compound & space group & case & method & remark & result & expt. \\
\hline
TaRuW2Mo2 & I4/mmm, no. 139 & - & PET-OMat-S (machine-learned potential) & without LO-TO splitting & maximum zone-center phonon frequency (no LO-TO splitting) 231 cm-1 & - \\
SnC & P-6m2, no. 187 & - & DFT (r2SCAN) & - & density of states N(E) averaged over approximately EF ± 0.2 eV 0.449 states/eV per atom; avg. Fermi velocity vF 8.091 10⁵ m/s; E − E(R3m) 940.9 meV/atom & - \\
ZrGeO4 & R-3m, no. 166 & on the lattice of ZrHfO4 & DFT (r2SCAN) & - & calculated minimum vertical band gap 2.033 eV & - \\
K2Ca2SbBi & P4mm, no. 99 & - & DFT-LDA & - & direction-averaged hole mass mh (harmonic mean) 2.458 mₑ; G_VRH 9.71 GPa; aggregate Young's modulus Y (VRH) 25.31 GPa; C11 39.66 GPa; C12 6.46 GPa & - \\
Pt3CuGe6 & R-3m & - & mBEEF & - & density of states N(E) averaged over approximately EF ± 0.2 eV 0.327 states/eV per atom & - \\
InGaSSe & - & two-dimensional crystal, +1.5% biaxial strain in its plane & HSE06@PBE & - & CBM depth below vacuum 3.46 eV & - \\
Ge4SeTe3 & Cm, no. 8 & - & hybrid DFT (HSE06) & - & lattice parameter a 7.597 Å; b-axis length 4.121 Å; lattice parameter c 13.84 Å; density 5.919 g/cm³; average nearest-neighbor distance 2.739 Å; angle β between the conventional lattice vectors a and c 103.0 ° & - \\
C6H7NS3 & P21/m, no. 11 & - & DFT-LDA & doubtful: it includes the strain energy of another functional's geometry & formation energy per atom -0.04 eV/atom & - \\
FeCo2NiPd & P-1, no. 2 & P-1 order with 60% unlike pairs & DFT (PBEsol) & - & density of states N(E) averaged over approximately EF ± 0.4 eV 1.059 states/eV per atom; spin polarisation of the electronic states near the Fermi level -57.22 %; largest single-site spin moment (m_max) 2.652 Bohr magnetons; relative energy taking the P-1 atomic ordering with 80% unlike-species pairs as zero 10.18 meV/atom & - \\
Ag3AuZn2O8 & P-1, no. 2 & - & DFT (r2SCAN) & - & volume 11.7 Å³/atom & - \\
zinc-blende InP & - & +2.25% shear strain between [001] and [110] & TASK & - & conduction-band effective mass 0.11 mₑ & unstrained InP (zincblende, F-43m): electron mass 0.077 m_e (300 K) \\
Mo3Se2S2 & C2/m, no. 12 & - & DFT (r2SCAN) & - & density 6.848 g/cm³; average nearest-neighbor distance 2.425 Å; lattice parameter a 13.51 Å; b-axis length 3.277 Å; lattice parameter c 6.223 Å; angle β between the conventional lattice vectors a and c 116.1 ° & - \\
Ag2CuSbTe4 & I-42m & - & BEEF-vdW & - & volume 33.2 Å³/atom & - \\
Cd2GeSiN4 & I-42m & +1.5% biaxial strain in the (001) plane & DFT (PBEsol) & - & conduction-band effective mass 0.13 mₑ & - \\
Ir7Pt & Fmm2, no. 42 & +3% uniaxial strain along [001] & optB88-vdW & - & density of states N(E) averaged over approximately EF ± 0.2 eV 1.363 states/eV per atom & - \\
Ac2SiCl2 & P-3m1, no. 164 & - & rev-vdW-DF2 & - & conduction-band effective mass 0.30 mₑ & - \\
NbSe2 & I41/a, no. 88 & - & B1WC & doubtful & calculated minimum vertical band gap 0.676 eV & - \\
VMnSe5 & P21/m, no. 11 & - & r2SCAN+rVV10 & - & density of states N(E) averaged over approximately EF ± 0.4 eV 0.284 states/eV per atom; spin polarisation of the electronic states near the Fermi level 82.73 %; largest single-site spin moment (m_max) 3.367 Bohr magnetons & - \\
GaPbIO6 & P312 & - & MACE-MPA-0 (machine-learned potential) & without LO-TO splitting & maximum zone-center phonon frequency (no LO-TO splitting) 646 cm-1 & - \\
Mo2GeSe6 & C2/m, no. 12 & - & r2SCAN+rVV10 & - & density of states N(E) averaged over approximately EF ± 0.2 eV 0.247 states/eV per atom & - \\
Ta3As4 & I4/mmm, no. 139 & - & MACE-MPA-0 (machine-learned potential) & - & wavenumber of the lowest-lying optical phonon at the Brillouin zone centre (negative if imaginary) 59.37 cm-1 & - \\
LaRu2Zn2C & P4/mmm & - & r2SCAN+rVV10 & - & density of states N(E) averaged over approximately EF ± 0.2 eV 0.453 states/eV per atom & - \\
Fe5CoRh2 & I4/mmm, no. 139 & -0.75% biaxial strain in the (001) plane & DFT (PBEsol) & - & out-of-plane strain normal to (001) 0.855 % & - \\
MoOs3 & Pmmn, no. 59 & on the lattice of CrOs3 & DFT (r2SCAN) & - & density of states N(E) averaged over approximately EF ± 0.2 eV 0.690 states/eV per atom & - \\
ZrIr2SiGe & I4mm, no. 107 & - & DFT-LDA & doubtful: it includes the strain energy of another functional's geometry & formation energy per atom -0.75 eV/atom & - \\
KCNS & Pbcm, no. 57 & - & DFT (PBEsol) & - & total (electronic + ionic) dielectric constant 6.2 & static permittivity 7.9 (295 K, dielectric measurement at 2 MHz) \\
Sc8In2AlGa & Imm2, no. 44 & - & r2SCAN+SOC & - & density of states N(E) averaged over approximately EF ± 0.4 eV 1.069 states/eV per atom & - \\
Sc4RuNi2Zn & R-3m & - & SevenNet-0 (machine-learned potential) & - & formation energy per atom -0.52 eV/atom & - \\
InBSb2 & P3m1 & - & DFT (r2SCAN) & - & density of states N(E) averaged over approximately EF ± 0.2 eV 0.280 states/eV per atom & - \\
MoTiSe4 & Cmmm, no. 65 & - & DFT (r2SCAN) & - & volume 22.1 Å³/atom & - \\
C18Br6 & Fdd2 & at 3 GPa & SevenNet-l3i5+D3(BJ) (machine-learned potential) & without LO-TO splitting & maximum zone-center phonon frequency (no LO-TO splitting) 2152 cm-1 & - \\
Nb5Pb & Cmmm, no. 65 & +3.6% shear strain between [001] and [100] & OFR2 & - & density of states N(E) averaged over approximately EF ± 0.2 eV 0.841 states/eV per atom & - \\